Simulation summary

crystal & space group & system & theory & atomic volume [Å³ per atom] & measured \\
\hline
Ba2SrZr2Nb2O12 & #166 & - & DFT (PBE) & 14.8 & - \\
Hf2SSe2Te & P3m1 & - & r2SCAN+D3(BJ) & 25.8 & - \\
Ti3Zr2N5 & R-3m & - & DFT-LDA & 10.1 & - \\
Li2SrSnS4 & #121 & - & r2SCAN meta-GGA & 22.4 & volume 21.94 Å³/atom (296 K, diffraction) \\
delta′-niobium mononitride & #194 & - & RPBE & 10.9 & volume 10.55 Å³/atom (diffraction) \\
anatase titania & #141 & -0.75% [001] uniaxial strain & rev-vdW-DF2 & 11.5 & unstrained TiO2 (I41/amd): volume 11.36 Å³/atom (diffraction) \\
rock-salt NbC & Fm-3m & - & DFT (PBE) & 11.2 & volume 11.16 Å³/atom (diffraction) \\
MnFeNi6 & #123 & (001) plane strained biaxially by +1% & PET-OMat-S (machine-learned potential) & 11.2 & - \\
LaLuY2O6 & #156 & - & DFT (PBE) & 14.2 & - \\
strontium hafnate & #127 & -1.5% [110] uniaxial strain & r2SCAN meta-GGA & 13.5 & - \\
AlMoC2 & #166 & P = 9 GPa & DFT-LDA & 9.3 & - \\
SnSi7 & R3 & - & GFN1-xTB (tight binding) & 20.5 & - \\
hafnium monosilicide & #63 & - & DFT (PBE) & 20.1 & HfSi (Pnma): volume 16.97 Å³/atom (diffraction) \\
palladium & - & P = 20 GPa & DFT (PBE) & 14.0 & Pd (Fm-3m) at ambient pressure: volume 14.71 Å³/atom (diffraction) \\
In2AlSbAs2 & #119 & (001) plane strained biaxially by -1% & PET-OMat-S (machine-learned potential) & 29.2 & - \\
ordered Ta0.5Nb0.5P & #5 & Imm2-ordered & PET-OMat-S (machine-learned potential) & 16.1 & - \\